Simulation summary

MoW<sub>3</sub>Ge<sub>2</sub>Si<sub>6</sub> (Imm2), Zn<sub>Si</sub> (next to 2 Ge, 3 Si and 5 W), 16.7% Zn
functional: PW91
density of electronic states g(E) within roughly 0.4 eV on either side of the Fermi level: 0.337 states/eV per atom

WNbS<sub>2</sub>Se<sub>2</sub> (P-6m2), neutral Nb<sub>W</sub>, 24-atom cell
functional: rev-vdW-DF2
remark: doubtful
density of electronic states g(E) within roughly 0.4 eV on either side of the Fermi level: 0.515 states/eV per atom

Mo<sub>5</sub>As<sub>4</sub> (I4/m), neutral V<sub>As</sub>, 27-atom cell
functional: DFT-r2SCAN
density of electronic states g(E) within roughly 0.4 eV on either side of the Fermi level: 0.531 states/eV per atom

Pt2Pd2GeSi (Cm)
functional: DFT (LDA)
density of electronic states g(E) within roughly 0.4 eV on either side of the Fermi level: 0.301 states/eV per atom

AlZr<sub>2</sub>N (P6<sub>3</sub>/mmc), Ge<sub>Al</sub>, 12.5% Ge
functional: AM05
density of electronic states g(E) within roughly 0.4 eV on either side of the Fermi level: 0.373 states/eV per atom

TaHfSe<sub>3</sub>Te (Pm), Cl<sub>Se</sub> (site 4 of 6), 1 in 12
functional: rev-vdW-DF2
density of electronic states g(E) within roughly 0.4 eV on either side of the Fermi level: 0.450 states/eV per atom

AgAl5 (P2/m)
functional: DFT (LDA)
density of electronic states g(E) within roughly 0.4 eV on either side of the Fermi level: 0.358 states/eV per atom

Mo (Im-3m)
functional: DFT-PBE
density of electronic states g(E) within roughly 0.4 eV on either side of the Fermi level: 0.654 states/eV per atom
direction-averaged ω<sub>p</sub>: 8.532 eV
direction-averaged ρλ: 6.100 10⁻¹⁶ Ω m²
experiment: plasma energy 7.5 eV; Mo (Im-3m): product of resistivity and mean free path 7.7 10⁻¹⁶ Ω m² (film, 295 K, by Fuchs' model, Fuchs-Sondheimer fit of resistivity against thickness)